Simulation summary

formula & symmetry & system & method & remark & ionization potential [eV] & measured \\
\hline
InGaSe2 & P63mc & sheet, 2 layers & PBE+D3(BJ) & doubtful & 5.41 & - \\
InO$_{4}$Ta & - & (001) thin film, thickness ≈ 8 Å, Se substituted for the outermost O & HSE06@PBE & - & 6.31 & - \\
(100)-oriented Ge$_{3}$Si$_{2}$Sn surface & I$\bar{4}$m2 & film thickness: 6.1 Å, termination: H & PBEsol & - & 4.46 & - \\
(11$\bar{2}$0)-oriented BeS$_{3}$SeZn$_{3}$ surface & P3m1 & film thickness 5.6 Å & PBE+D3(BJ) & - & 6.07 & - \\
AsPTe$_{3}$ & C2/m & two-dimensional structure, 2-layer slab & r²SCAN+D3(BJ) & - & 4.58 & - \\
CdCl$_{4}$Mn & - & two-dimensional structure & HSE06 & - & 7.82 & - \\
BN & - & Se substituting for N (Se$_{\mathrm{N}}$) in a sheet, sublattice concentration 1/16 & HSE06 & doubtful & 3.39 & - \\
(001)-oriented BaH$_{2}$ surface & Pnma & film thickness 15.5 Å & PBEsol & - & 3.66 & - \\
Ga$_{2}$SSe & P6$_{3}$mc & two-dimensional structure, number of layers: 1 & LDA+SOC & doubtful & 6.07 & - \\
SZn & - & (10$\bar{1}$0) thin film, thickness ≈ 10 Å, Te substituted for the outermost S & HSE06@PBE & - & 4.93 & - \\
rutile (O$_{2}$Ti) & - & (001) facet, film thickness 5.9 Å & HSEsol & - & 7.98 & ionisation energy = 7.36 eV (single crystal, (001) face, photoelectron spectroscopy) \\
(010)-oriented Ag$_{2}$Cl$_{5}$Na$_{3}$ surface & Immm & film thickness 11.0 Å & PBE0+D3(BJ) & - & 6.45 & - \\
(11$\bar{2}$0)-oriented As$_{2}$Be$_{2}$Mg surface & P$\bar{3}$m1 & film thickness 7.5 Å & HSE06@PBE & - & 5.12 & - \\
2H-SnS2 & P-3m1 & sheet, 4 layers & LDA & - & 6.79 & SnS2 (P-3m1): ionisation energy = 6.44 eV (single crystal, 300 K, slight surface contamination, possible band bending, XPS) \\
(100)-oriented AlIn$_{2}$P$_{2}$Sb surface & Imm2 & film thickness 4.2 Å & PBEsol+D3(BJ) & - & 5.03 & - \\
O$_{4}$PbSn$_{3}$ & - & two-dimensional structure & PBEsol & doubtful & 4.78 & - \\
(110)-oriented CaCrO$_{4}$ surface & I4$_{1}$/amd & film thickness 5.2 Å & WC & doubtful & 7.26 & - \\
(010)-oriented Al$_{4}$As$_{3}$Sb surface & Cm & film thickness 10.4 Å & HSE06@PBE & - & 5.53 & - \\
(11$\bar{2}$0)-oriented AlInN$_{2}$ surface & R3m & film thickness 9.9 Å & PBEsol & - & 5.26 & - \\
(100)-oriented AuCsO surface & Cmcm & film thickness 5.8 Å & HSE06@PBE & - & 3.36 & - \\
(001)-oriented GeO$_{4}$Sn surface & P$\bar{4}$2$_{1}$m & film thickness 12.2 Å & HSE06 & - & 7.11 & - \\
(11$\bar{2}$0)-oriented Al$_{2}$AsInP$_{2}$ surface & P3m1 & film thickness 8.0 Å & HSE06@PBE & - & 5.88 & - \\
(110)-oriented cubic Li$_{2}$S surface & - & film thickness 10.1 Å & HSE06@PBE & - & 6.12 & - \\
BaMgSi & P4/nmm & (100) surface, 4.6 Å film & rev-vdW-DF2 & - & 2.26 & - \\
Cd2AsCl & P3m1 & (11-20) surface, 9.0 Å film & PBE & - & 5.14 & - \\
MoSeTe & Cm & two-dimensional structure, 2-layer slab & rev-vdW-DF2 & doubtful & 5.07 & - \\
hexagonal Na3P & P63/mmc & (0001) surface, 4.4 Å film & PBE & - & 2.59 & - \\
(100)-oriented In$_{2}$N$_{5}$Sc$_{3}$ surface & C2/m & film thickness 18.6 Å & PBEsol & - & 3.81 & - \\
(001)-oriented MgO surface & - & film thickness 4.2 Å & PBE & - & 5.27 & MgO (Fm-3m): ionisation energy = 9.1 eV (UPS) \\
(001)-oriented HfO$_{4}$Sn surface & P2$_{1}$/c & film thickness 10.7 Å & LDA & - & 6.99 & - \\
Sb$_{2}$Se$_{3}$ & Pnma & two-dimensional structure, 2-layer slab & HSE06@PBE & - & 5.24 & Sb2Se3 (orthorhombic, Pbnm setting, Pnma): ionisation energy = 5.13 eV ((100) face, XPS valence band edge and secondary electron cut-off) \\
(110)-oriented CuN$_{3}$Si$_{2}$ surface & Cmc2$_{1}$ & film thickness 4.7 Å & r²SCAN & - & 5.50 & - \\